Computed values

- Mg$_2$HfZrO$_6$ (space group #225): GGA-PBEsol calculated lowest direct band-gap energy E$_{dir}$ 0.800 eV
- LiInCl$_2$ (space group #166), at p = 9 GPa: GGA-PBEsol calculated lowest direct band-gap energy E$_{dir}$ 1.437 eV
- MgGeO3 (space group Cm), -0.5% uniaxial strain along [100]: GGA-PBEsol calculated lowest direct band-gap energy E$_{dir}$ 0.348 eV; vs expt.: unstrained MgGeO3 (Pbca): optical gap 5.68 eV (polycrystal, 295 K, diffuse reflectance)
- chalcopyrite CGSe: r²SCAN calculated lowest direct band-gap energy E$_{dir}$ 0.558 eV; vs expt.: band gap 1.63 eV (chalcopyrite, 298 K)
- W3MoO12 (space group Pmm2): HSE06@PBE calculated lowest direct band-gap energy E$_{dir}$ 2.009 eV
- Na$_2$LiAg$_2$F$_5$ (space group #44), at p = 6 GPa: TPSS calculated lowest direct band-gap energy E$_{dir}$ 1.453 eV
- MoSeTe, 2D sheet: r²SCAN calculated lowest direct band-gap energy E$_{dir}$ 1.337 eV
- NaLaZr$_2$O$_6$ (space group #44): HSE06@PBE calculated lowest direct band-gap energy E$_{dir}$ 5.755 eV